[r²SCAN] zinc-blende ZnTe: volume = 28.5 Å³ per atom [experiment: volume 28.22 Å³/atom (diffraction)]
[optB88-vdW] Ti2ZrS5Se (space group P3m1): volume = 21.0 Å³ per atom
[PET-OMat-S (machine-learned potential)] NbAl₇ (space group No. 225): volume = 16.4 Å³ per atom
[MS-B86bl] SrMoIr (space group No. 129): volume = 24.5 Å³ per atom
[BEEF-vdW] VTiSiC3 (space group P3m1), at 1.5 GPa: volume = 11.7 Å³ per atom
[r²SCAN+SOC] ordered FrCs₁.₅Rb₀.₅H₃ (space group No. 8): volume = 32.1 Å³ per atom
[PBEsol] SrCuF₄ (space group No. 140): volume = 14.0 Å³ per atom [experiment: volume 14.16 Å³/atom (diffraction)]
[HSE06] SiGe3O8 (space group P-4), -2.4% biaxial strain in the (001) plane: volume = 15.6 Å³ per atom
[PBEsol] CaMgS₂ (space group No. 123), +1.2% biaxial strain in the (001) plane: volume = 20.5 Å³ per atom
[PBEsol] ZrCu₂Cd (space group No. 225): volume = 15.7 Å³ per atom
[r²SCAN+SOC] K₃La₃S₃Te₂Se (space group No. 8): volume = 32.9 Å³ per atom
[r²SCAN] Be₃Zn₂Se₅ (space group No. 160): volume = 19.4 Å³ per atom
[HSE06] W₃Li₂ (space group No. 139): volume = 15.8 Å³ per atom
[vdW-DF-C09] NaAg4Br5 (space group I4/mmm): volume = 23.2 Å³ per atom
[r²SCAN+D3(BJ)-ATM] Fr₂NaGaCl₃F₃ (space group No. 42): volume = 24.2 Å³ per atom
[B1WC] ZnAlBSe₄ (space group No. 82): volume = 21.4 Å³ per atom
[PET-MAD-S 1.6 (machine-learned potential)] Mg₆ZnSn (space group No. 38): volume = 21.4 Å³ per atom
[MACE-MPA-0 (machine-learned potential)] VMnIrNi (space group No. 47), -1% uniaxial strain along [100]: volume = 12.7 Å³ per atom
[HSE06] Pb3ZnSe2Te2 (space group R3m): volume = 30.3 Å³ per atom
[vdW-DF3-opt1] BiSbSeTe2 (space group P2/m): volume = 31.2 Å³ per atom
[r²SCAN] AlTe (space group No. 225), -0.75% uniaxial strain along [001]: volume = 24.8 Å³ per atom
[PBEsol] Cs2AgCl7 (space group I4/mmm): volume = 29.7 Å³ per atom
[PBEsol] ordered Ga₀.₆Al₀.₄As₀.₈Sb₀.₂ (space group No. 8): volume = 23.9 Å³ per atom
[r²SCAN] CaIn₂SnO₆ (space group No. 146), +0.75% biaxial strain in the (10-10) plane: volume = 13.1 Å³ per atom
[r²SCAN+SOC] YPd₂Al₃ (space group No. 191), -1.5% biaxial strain in the (10-10) plane: volume = 17.1 Å³ per atom
[LDA] HgMg₂S₂Se (space group No. 160): volume = 24.3 Å³ per atom
[PET-OMat-S+D3(BJ) (machine-learned potential)] Ba₂TcH₇ (space group No. 8): volume = 13.9 Å³ per atom
[r²SCAN] Nb₃Co₄Zn (space group No. 166): volume = 13.8 Å³ per atom
[r²SCAN] double perovskite Ba₂ScNbO₆, at 8 GPa: volume = 13.4 Å³ per atom
[PET-OMat-S (machine-learned potential)] ordered Ga₀.₁₂₅Al₀.₈₇₅N (space group No. 65): volume = 8.6 Å³ per atom
[PBEsol] SrCaBr2 (space group R-3m), +3% uniaxial strain along [1-100]: volume = 38.5 Å³ per atom
[HSE06+D3(BJ)] ordered TiS₀.₅Se₀.₅Te (space group No. 156): volume = 22.2 Å³ per atom